PET-OMat-S (machine-learned potential) gives the Ba-Ga-Al compound BaGa₃Al₄ (space group P4/mmm, tetragonal) a volume of 22 Å³/atom.

HSE06 hybrid DFT predicts that chalcopyrite GaCuS₂ (uniaxial strain ε = -3% along [110]) has a volume of 19 Å³/atom. As measured, unstrained GaCuS2 (I-42d) has a volume of 18.72 Å³/atom (diffraction).

AM05 predicts that Hf₂ZrS₆ (hafnium zirconium sulfide) (space group Cm, monoclinic) has an electron band mass of 0.57 mₑ.

r2SCAN meta-GGA predicts that Mg₂InNbO₆ (magnesium indium niobium oxide) (space group R3, rhombohedral) has an electron band mass of 1.26 mₑ.

r²SCAN+D3(BJ) predicts that Se (space group Cmcm, orthorhombic) has a lowest ω_opt(Γ) (< 0 if imaginary) of 20.85 1/cm.

PBEsol+D3 predicts that phenacite-type Ge₃N₄ (remark: doubtful: it includes the strain energy of another functional's geometry) has a formation energy of -0.2 eV/atom. Experiment gives Ge3N4 (phase not stated) a formation enthalpy of -15.1 kcal/mol, or -0.0935 eV/atom (298 K).

r2SCAN meta-GGA gives SrMg3Pd2 (space group P6/mmm) a formation energy of -0.5 eV/atom.

DFT (PBEsol) gives Ga₅NAs₄ (space group R3m, rhombohedral) (remark: without LO-TO splitting) a highest optical phonon frequency at Γ of 570 1/cm.

vdW-DF3-opt1 predicts that Mo₂TaNbC₄ (molybdenum tantalum niobium carbide) (space group Pmm2, orthorhombic) (in the Ti₂TaNbC₄ lattice) has a computed band gap of 0.0 eV.

DFT-LDA predicts that SnGe₁₂Si₃ (space group P3m1, trigonal) (under biaxial strain of +3% in the (0001) plane) has a volume of 23 Å³/atom.

rSCAN gives TaTiB₄ (tantalum titanium boride) (space group Pmma, orthorhombic) (superlattice, 2/2 stacking) a density of electronic states g(E) within roughly 0.4 eV on either side of the Fermi level of 0.232 states/eV per atom.

PET-OMAD-S (machine-learned potential) gives MoTiSiGe3 (space group C2) (remark: without LO-TO splitting) a highest optical phonon frequency at Γ of 340 1/cm.

HSE06+D3(BJ) gives TlSiS₃ (space group P-31m, trigonal) (under biaxial strain of +1.5% in the (0001) plane, other dimensions fixed) a computed Eg^dir of 1.709 eV, a strain energy of 4.502 meV/atom and an average in-plane stress (tensile positive) of 2.183 GPa.

HSE06 hybrid DFT predicts that Cs₂PdTe₂ (cesium palladium telluride) (space group Immm, orthorhombic) has an electron band mass of 0.59 mₑ.

HISS predicts that Ga₂InBP₄ (space group Pm, monoclinic) has a volume of 19 Å³/atom.

DFT (PBEsol) predicts that HgN₂ (mercury nitride) (space group C2/m, monoclinic) (remark: doubtful) has a volume of 24 Å³/atom.